Calculated properties

rhombohedral MnFeVTe3 (R3m); r2SCAN; theoretical density: 6.48 g/cm^3; energy relative to the most stable decomposition products: 117 meV per atom; atomisation energy per atom: 3.58 eV atom⁻¹
cubic LiMnCoAs (F-43m); r2SCAN; theoretical density: 6.80 g/cm^3; atomisation energy per atom: 3.34 eV atom⁻¹; DOS(E_F): 0.304 per eV per atom
cubic K2ReMnH6 (Fm-3m); r2SCAN; magnetization M: 0.00 Bohr magnetons per atom
tetragonal Gd3Pd2N3 (I4/mmm); PBE; theoretical density: 9.41 g/cm^3; energy relative to the most stable decomposition products: 37 meV per atom; atomisation energy per atom: 5.44 eV atom⁻¹; DOS(E_F): 0.13 per eV per atom
triclinic CrVOF3 (P1); r2SCAN+U; magnetization M: 1.00 Bohr magnetons per atom
KAuF6 (R-3m); r2SCAN; ΔE_f: -1.69 eV atom⁻¹
La2O3 (R-3c); r2SCANh; theoretical smallest direct band-gap energy E_g,dir: 5.31 eV; theoretical density: 6.16 g/cm^3; vs expt.: La2O3 (C-form, Ia-3): optical gap = 5.6 eV (film, onset of strong absorption, UV absorption edge); La2O3 (P-3m1): density = 6500 kg/m³
Rb2CoO3 (Cmcm); r2SCAN+U; volume per atom: 16.6 Å^3/atom
Ti2Cu2In (I4/mmm); r2SCAN; ΔE_f: -0.15 eV atom⁻¹
hexagonal IrTeCl (P6_3mc); r2SCAN+D4; volume per atom: 24.0 Å^3/atom
orthorhombic CrVO4 (Cmmm); r2SCAN; largest atom-resolved magnetic moment: 2.08 Bohr magnetons; net magnetization: 0.61 T; Fermi-level spin polarization magnitude: 100 %; vs expt.: CrVO4 (Cmcm): ordered moment = 2.1 μB (powder, for Cr, 4.2 K, low-resolution neutron diffraction)
rhombohedral CsICl2 (R-3m); HSEsol; volume per atom: 34.5 Å^3/atom; vs expt.: volume = 35.27 Å³/atom (diffraction)